Computed values

When unstrained MgO (rocksalt, Fm-3m) is measured, the highest zone-centre phonon is 396 cm⁻¹ (single crystal, 300 K, infrared spectroscopic ellipsometry). Calculations on rock-salt MgO ((111) in-plane biaxial strain of +2.4%) with DFT (LDA) (remark: without LO-TO splitting) yield a highest Γ-point phonon frequency of 375 cm⁻¹. With PET-OMat-S (machine-learned potential), we obtain for Al<sub>6</sub>InSb<sub>7</sub> in #160 (remark: without LO-TO splitting) a highest Γ-point phonon frequency of 315 cm⁻¹. With DFT-PBEsol, we obtain for Mg4SeTe3 in P-4m2 (+1.5% biaxial strain in the (100) plane, other dimensions held) (remark: without LO-TO splitting) a highest Γ-point phonon frequency of 283 cm⁻¹. With CHGNet 0.3.0 (machine-learned potential), we obtain for CuH in P63mc (-2% biaxial strain in the (10-10) plane) (remark: without LO-TO splitting) a highest Γ-point phonon frequency of 1171 cm⁻¹. Calculations on W<sub>2</sub>Ta in #69 (+1.5% (001) biaxial strain, out-of-plane dimension fixed) with DFT-r2SCAN (remark: without LO-TO splitting) yield a highest Γ-point phonon frequency of 186 cm⁻¹. Calculations on Ga2AlN2P in P3m1 with PET-MAD-S 1.6 (machine-learned potential) (remark: without LO-TO splitting) yield a highest Γ-point phonon frequency of 744 cm⁻¹. Calculations on Sc<sub>2</sub>YN<sub>3</sub> in #164 (under uniaxial strain of +2% in the [0001] direction) with DFT-PBE (remark: without LO-TO splitting) yield a highest Γ-point phonon frequency of 592 cm⁻¹. With DFT (LDA), we obtain for CuAl in #166 (remark: without LO-TO splitting) a highest Γ-point phonon frequency of 340 cm⁻¹. Calculations on MnTiO<sub>4</sub> in #31 with CHGNet 0.3.0 (machine-learned potential) (remark: not the ground state; without LO-TO splitting) yield a highest Γ-point phonon frequency of 641 cm⁻¹. Calculations on hexagonal HfB<sub>2</sub> with PET-OMAD-S (machine-learned potential) (remark: without LO-TO splitting) yield a highest Γ-point phonon frequency of 762 cm⁻¹. Calculations on Si<sub>2</sub>CGe in #122 (+1.5% (100) biaxial strain, out-of-plane dimension fixed) with PET-OMat-S (machine-learned potential) (remark: without LO-TO splitting) yield a highest Γ-point phonon frequency of 654 cm⁻¹. With DFT-PBEsol, we obtain for PbMg<sub>2</sub>Ba in #123 (remark: without LO-TO splitting) a highest Γ-point phonon frequency of 195 cm⁻¹. With r²SCAN+SOC, we obtain for Li2AuSn in F-43m (at 5 GPa) (remark: without LO-TO splitting) a highest Γ-point phonon frequency of 373 cm⁻¹. Calculations on YScIn2N4 in R-3m with MACE-MPA-0 (machine-learned potential) (remark: without LO-TO splitting) yield a highest Γ-point phonon frequency of 491 cm⁻¹. With MACE-MPA-0+D3(BJ) (machine-learned potential), we obtain for SbTaO<sub>4</sub> in #65 (remark: without LO-TO splitting) a highest Γ-point phonon frequency of 685 cm⁻¹. Calculations on ZnTeO<sub>4</sub> in #216 with DFT-PBE (remark: without LO-TO splitting) yield a highest Γ-point phonon frequency of 800 cm⁻¹. Calculations on chalcopyrite InAgS<sub>2</sub> in #122 ((110) in-plane biaxial strain of -2%) with DFT-r2SCAN (remark: without LO-TO splitting) yield a highest Γ-point phonon frequency of 330 cm⁻¹. Calculations on GaNaSe<sub>2</sub> in #187 with PBE+D3(BJ) (remark: without LO-TO splitting) yield a highest Γ-point phonon frequency of 290 cm⁻¹. Experiment gives Si0.5Ge0.5 (diamond-type random alloy, Fd-3m) a highest zone-centre phonon of 490 cm⁻¹ (film, 300 K, Raman scattering). With DFT-PBEsol, we obtain for SiGe in #166 ([11-20] axis strained by +2%, remaining dimensions unchanged) (remark: without LO-TO splitting) a highest Γ-point phonon frequency of 461 cm⁻¹. Calculations on Bi2Te2S in R-3m with PET-OMAD-S+D3(BJ) (machine-learned potential) (remark: without LO-TO splitting) yield a highest Γ-point phonon frequency of 205 cm⁻¹. With PET-OMat-S (machine-learned potential), we obtain for AlIrTi in #156 (remark: without LO-TO splitting) a highest Γ-point phonon frequency of 335 cm⁻¹. With GFN1-xTB (tight binding), we obtain for hexagonal close-packed Pd ((10-10) in-plane biaxial strain of +2%) (remark: without LO-TO splitting) a highest Γ-point phonon frequency of 167 cm⁻¹. Calculations on TiSnPb<sub>2</sub>O<sub>6</sub> in #99 with DFT-PBEsol (remark: without LO-TO splitting) yield a highest Γ-point phonon frequency of 730 cm⁻¹. Calculations on AlTaO4 in Cmmm (+2% biaxial strain in the (100) plane) with DFT-PBE (remark: without LO-TO splitting) yield a highest Γ-point phonon frequency of 803 cm⁻¹. With DFT-PBE, we obtain for MoHfN<sub>2</sub> in #187 (remark: without LO-TO splitting) a highest Γ-point phonon frequency of 495 cm⁻¹. Calculations on TiGa<sub>3</sub>In<sub>2</sub>Sb<sub>6</sub> in #25 with PET-OMat-S (machine-learned potential) (remark: without LO-TO splitting) yield a highest Γ-point phonon frequency of 243 cm⁻¹. Calculations on CsCl-type RuV with DFT-PBE (remark: without LO-TO splitting) yield a highest Γ-point phonon frequency of 86 cm⁻¹. With DFT-PBEsol, we obtain for GeSi2 in Imm2 (remark: without LO-TO splitting) a highest Γ-point phonon frequency of 478 cm⁻¹. Calculations on Cd2SeTe in R3m (+2% biaxial strain in the (0001) plane) with r²SCAN+rVV10 (remark: without LO-TO splitting) yield a highest Γ-point phonon frequency of 175 cm⁻¹. Calculations on ZnHgCdSe<sub>3</sub> in #156 with Stillinger-Weber (force field) (remark: without LO-TO splitting) yield a highest Γ-point phonon frequency of 314 cm⁻¹. With PET-OMAD-S (machine-learned potential), we obtain for AlSc<sub>2</sub>YN<sub>4</sub> in #10 (remark: without LO-TO splitting) a highest Γ-point phonon frequency of 694 cm⁻¹. With PET-MAD-S 1.6 (machine-learned potential), we obtain for W<sub>2</sub>Nb in #139 ((001) in-plane biaxial strain of +0.8%) (remark: without LO-TO splitting) a highest Γ-point phonon frequency of 229 cm⁻¹.